AgInGeSe4 (space group I-4) was studied in r2SCAN, where its static refractive index n(0) averaged over directions equals 2.765. HfSnPt2Se8 (space group P2/m) was studied in HISS, where its theoretical bandgap energy equals 1.09 eV. Within DD-RSH-CAM, ordered Mg0.75Cd0.25O (space group Pmmm) (+0.75% [100] uniaxial strain) is found to have a theoretical minimum direct energy gap of 5.976 eV. Within HSE06, ordered K0.5Cs0.5LiS (space group P4mm) is found to have a theoretical bandgap energy of 3.50 eV. Within PBEsol, Mn2GaB6 (space group R-3m) is found to have a total magnetic moment per atom of 0.54 μB per atom. Within HSE06+D3(BJ), Hf2SnS5Se (space group P3m1) is found to have a theoretical minimum direct energy gap of 2.253 eV. VWSe2Te2 (space group P-6m2) was studied in r2SCAN+rVV10+SOC, where its total magnetic moment per atom equals 0.17 μB per atom. Within HSE06, CuHg2GaTe4 (space group I-42m) is found to have a theoretical minimum direct energy gap of 0.534 eV and a direction-averaged hole mass m_h (harmonic mean) of 0.106 m_e. Within PBEsol, Ag2CaGeCl6 (space group R3) (remark: doubtful) is found to have a direction-averaged hole mass m_h (harmonic mean) of 1.625 m_e. Within MGGAC, ordered ZnS0.25Te0.75 (space group R3m) is found to have a theoretical bandgap energy of 1.49 eV. Within r2SCAN, Na2MgZrTe4 (space group P2/m) is found to have an average volume per atom of 29.1 A^3/atom. Within PBEsol, K2MgGeSe4 (space group I-42m) is found to have a Voigt–Reuss–Hill shear modulus of 13.56 GPa, a Hill-averaged Young's modulus of 34.25 GPa, a single-crystal elastic constant C11 of 42.46 GPa, a single-crystal elastic constant C12 of 12.26 GPa and a single-crystal elastic constant C13 of 9.89 GPa. Within PET-OMat-S (machine-learned potential), NaMoTl2F6 (space group Fm-3m) (+2% biaxial strain in the (111) plane) is found to have an average volume per atom of 17.5 A^3/atom. When unstrained NaMoTl2F6 (Fm-3m) is measured, the volume is 16.17 Å³/atom (diffraction). Within PBEsol, Mg6ZnSn (space group Amm2) (remark: doubtful: it relaxed to a cell whose proportions differ from the given one's by over 8%) is found to have an average volume per atom of 21.3 A^3/atom. CuAu-ordered Ga0.5Al0.5As (space group P-4m2) (-2.25% (100) biaxial strain) was studied in PBEsol, where its minimum optical phonon frequency ω_min at the Γ point (imaginary modes negative) equals 75.15 cm-1, its mean phonon thermal conductivity κ_ph at a temperature of 300 K equals 35.16 W/m-K, its lattice contribution to the thermal conductivity normal to the c axis at 300 K equals 37.01 W/m-K, its lattice thermal conductivity κ_L along c at 300 K equals 31.47 W/m-K and its isotropic average of the lattice thermal conductivity tensor at 300 K in the absence of isotopic disorder equals 35.61 W/m-K. Experimentally, unstrained Ga0.5Al0.5As (alloy, F-43m) has a thermal conductivity of 11 W/(m K) (alloy). Within r2SCAN, InScGe2O7 (space group C2) (at the lattice parameters of YScGe2O7) is found to have a minimum optical phonon frequency ω_min at the Γ point (imaginary modes negative) of 84.01 cm-1, an average high-frequency dielectric constant of 3.634 and a static refractive index n(0) averaged over directions of 1.906. Within PBEsol, Mg2AuGaSe4 (space group I-42m) (at 2 GPa) (remark: without LO-TO splitting) is found to have a highest-frequency Γ mode without LO–TO splitting of 298 cm-1. Within PBEsol, Pb4GeS3Se2 (space group I4mm) is found to have an average volume per atom of 25.7 A^3/atom. Within SevenNet-0 (machine-learned potential), Sc2SnO (space group R-3m) (remark: without LO-TO splitting) is found to have a highest-frequency Γ mode without LO–TO splitting of 329 cm-1. Within HSE03, yttrium disilicide (space group I4/mmm) is found to have an average volume per atom of 21.7 A^3/atom. In the lab, YSi2 (P6/mmm) shows a volume of 17.71 Å³/atom (diffraction). Within evGW0@r2SCAN, SrH2SnO2BrCl (space group Cm) is found to have a theoretical minimum direct energy gap of 4.854 eV. Hf3Ta5V4 (space group I4mm) was studied in rVV10, where its electronic density of states near the Fermi level (within about 0.4 eV) equals 1.323 states/eV per atom. Within r2SCAN+D3(BJ), Cd2Sn3O8 (space group C2/m) (at 4.5 GPa) is found to have an average high-frequency dielectric constant of 3.947 and a static refractive index n(0) averaged over directions of 1.987. Within HSE06, PdCuSi2 (space group P4/mmm) is found to have an electronic density of states near the Fermi level (within about 0.2 eV) of 0.317 states/eV per atom. Within r2SCAN, LiCa2AgBr6 (space group R3) is found to have a minimum optical phonon frequency ω_min at the Γ point (imaginary modes negative) of 44.90 cm-1. Sn2P2Te5 (space group P-3m1) was studied in rVV10, where its average volume per atom equals 29.8 A^3/atom. Tl3TeBr (space group C2/m) (+1.5% (100) biaxial strain) was studied in SevenNet-l3i5 (machine-learned potential), where its minimum optical phonon frequency ω_min at the Γ point (imaginary modes negative) equals 14.40 cm-1. Within HISS, Ga2Al3PN4 (space group R3m) is found to have an electronic density of states near the Fermi level (within about 0.2 eV) of 0.027 states/eV per atom. beta-indium(II) selenide (space group P6_3/mmc) (+1% [1-100] uniaxial strain) was studied in r2SCAN+D3(BJ), where its minimum optical phonon frequency ω_min at the Γ point (imaginary modes negative) equals 16.38 cm-1. Within CHGNet 0.3.0 (machine-learned potential), A15 V3Pt (+2.4% (001) biaxial strain) is found to have a minimum optical phonon frequency ω_min at the Γ point (imaginary modes negative) of 36.93 cm-1. Within PBEsol, AuCu3 (space group Pmm2) is found to have a ρ(300 K) of 3.5 μΩ-cm. Measurements on AuCu3 (Pm-3m) find a resistivity of 2.9 μΩ cm (298 K, ordered, phonon part only). Within PBEsol, CdZn4Te4S (space group I-4) is found to have a single-crystal elastic constant C13 of 42.34 GPa, a single-crystal elastic constant C33 of 72.42 GPa, a single-crystal elastic constant C44 of 30.98 GPa, an isotropic Poisson ratio (VRH) of 0.307, a longitudinal sound speed in the polycrystalline material of 3.835 km/s and an aggregate shear-wave velocity V_S of 2.022 km/s.